CsOsF6 (R-3)
functional: PBEsol+SOC
largest atomic spin magnetic moment: 2.024 μ_B
magnitude of the largest atomic orbital magnetic moment: 0.146 μ_B

GeCrTe3 (R-3)
functional: TM
largest atomic spin magnetic moment: 3.098 μ_B
observed: ordered moment = 3 μB (layered van der Waals crystal, ferromagnetic, single crystal, for Cr, 10 K, magnetization)

SnVS3Se (P3m1)
functional: HSEsol
largest atomic spin magnetic moment: 1.394 μ_B

NdSF (Cmme)
functional: r²SCAN
largest atomic spin magnetic moment: 2.710 μ_B